* SnIn2Se4 in #119, on the lattice of SnAs2Se4: r²SCAN (remark: doubtful) density of states within about 0.2 eV of the Fermi level 0.225 states/eV per atom
* fcc Co: GGA-PBEsol (remark: doubtful) density of states within about 0.4 eV of the Fermi level 2.162 states/eV per atom
* Zr2HfS6 in #164: GGA-PBE (remark: doubtful: the cell is unstable against strain in DFT) elastic constant C11 129.6 GPa, elastic constant C12 78.90 GPa, elastic constant C13 107.1 GPa, elastic constant C33 100.5 GPa, elastic constant C44 52.97 GPa
* Mo5Cr2 in #69, +1% biaxial strain in the (001) plane: GGA-PBEsol volume 14 Å³ per atom
* Zr4Cu4HgGe in #65, -1% biaxial strain in the (010) plane: SevenNet-0 (machine-learned potential) energy relative to the unstrained cell 1.661 meV/atom, mean in-plane stress, positive in tension -1.555 GPa
* PbB2SnO6 in #148: r²SCAN computed smallest direct gap 4.312 eV
* MnSe in #26: PET-OMat-S+D3(BJ) (machine-learned potential) (remark: doubtful) volume 25 Å³ per atom [experimental value: MnSe (P63mc): volume = 24.70 Å³/atom (diffraction)]
* In in #139: GGA-PBEsol density of states within about 0.2 eV of the Fermi level 0.448 states/eV per atom, mean Fermi velocity 15.12 10⁵ m/s
* LaF3 in #62, +1% uniaxial strain along [100]: GGA-PBE lattice constant a 7.068 Å, lattice constant b 7.352 Å, lattice constant c 4.536 Å, density 5.521 g/cm³, mean distance to the nearest neighbour 2.461 Å, shortest distance from La to its first shell of neighbours 2.455 Å [experimental value: unstrained LaF3 (P-3c1): density = 5.9 g/cm³ (293 K)]
* Cs2S in #225: HSE computed band gap 2.8 eV
* β-HgS in #216: GGA-PBEsol (remark: doubtful) density 7.546 g/cm³ [experimental value: density = 7730 kg/m³ (β, 298 K)]
* BiSc2InN4 in #123, -2% biaxial strain in the (001) plane: GGA-PBEsol volume 13 Å³ per atom
* hexagonal BN, at 4 GPa: GGA-PBE computed smallest direct gap 3.187 eV [experimental value: BN (hexagonal (layered), P63/mmc): smallest direct gap = 6.42 eV (film, 300 K, photocurrent excitation spectroscopy)]
* Rh5PtB6 in R32: MACE-MPA-0 (machine-learned potential) shear modulus (Hill average) 96.30 GPa, Young's modulus (Hill average) 259.6 GPa, elastic constant C11 455.4 GPa, elastic constant C12 274.9 GPa, elastic constant C13 237.4 GPa, elastic constant C33 281.2 GPa
* NaCoF3 in #62: r²SCAN largest spin moment on one atom 2.740 μB [experimental value: ordered moment = 3.4 μB (for Co, 4.2 K)]
* Ga2TeSe in P3m1, -1.6% uniaxial strain along [11-20]: MACE-MPA-0+D3(BJ) (machine-learned potential) volume 27 Å³ per atom
* NaHF2 in #166, -3.6% uniaxial strain along [0001], other dimensions held: PBE+D3(BJ) energy relative to the unstrained cell 4.883 meV/atom, uniaxial stress, positive in tension -3.583 GPa
* rock-salt WC: DFT-LDA density of states within about 0.2 eV of the Fermi level 0.524 states/eV per atom
* ordered TlInI0.5Cl0.5Br in #99, -1.2% uniaxial strain along [110]: GGA-PBE computed smallest direct gap 1.515 eV
* ordered Cd2Sn0.5Si0.5O4 in #82, +1.5% uniaxial strain along [001], other dimensions held: GGA-PBE energy relative to the unstrained cell 0.954 meV/atom, uniaxial stress, positive in tension 1.353 GPa
* Hf3GeO8 in #65, at 9 GPa: GGA-PBEsol (remark: doubtful) hole mass (harmonic mean over directions) 0.827 m_e
* Co3Pd in #164, +1.5% uniaxial strain along [0001]: GGA-PBEsol (remark: doubtful) density of states within about 0.4 eV of the Fermi level 1.052 states/eV per atom, spin polarisation near the Fermi level -59.22 %
* CsTiCl3 in #194: vdW-DF-cx density of states within about 0.2 eV of the Fermi level 0.530 states/eV per atom, spin polarisation near the Fermi level 87.76 %
* HfO2 in #136, on the lattice of RuO2: GGA-PBE mean distance to the nearest neighbour 1.953 Å, mean distance from the Hf site to its 6 nearest neighbours 1.982 Å
* Zr6AlSb in #12: SevenNet-l3i5 (machine-learned potential) lowest optical phonon at the zone centre (negative if imaginary) 72.71 cm⁻¹
* ordered InP0.5As0.25Sb0.25 in #115: PBE+D4 bulk modulus 55 GPa
* ordered Cd0.5Hg0.5S in #156: PBE+D3(BJ) energy of formation -0.5 eV per atom
* RuPt2Ni3Si6 in #99: optB88-vdW volume 13 Å³ per atom
* FePtNi2 in #25: MACE-MPA-0 (machine-learned potential) shear modulus (Hill average) 96.10 GPa, Young's modulus (Hill average) 250.6 GPa, Poisson's ratio (Hill average) 0.304, longitudinal speed of sound in a polycrystal 5.284 km/s, transverse speed of sound in a polycrystal 2.806 km/s, elastic Debye temperature 402.0 K
* ordered Mg3Sb1.5As0.5 in #166, at 1 GPa: GGA-PBEsol computed smallest direct gap 0.252 eV
* VNbO4 in #51: DFT-LDA (remark: doubtful: it includes the strain energy of another functional's geometry) energy of formation -2.7 eV per atom
* AgBi2S3Br in #11, +2.4% uniaxial strain along [100]: SevenNet-0 (machine-learned potential) volume 25 Å³ per atom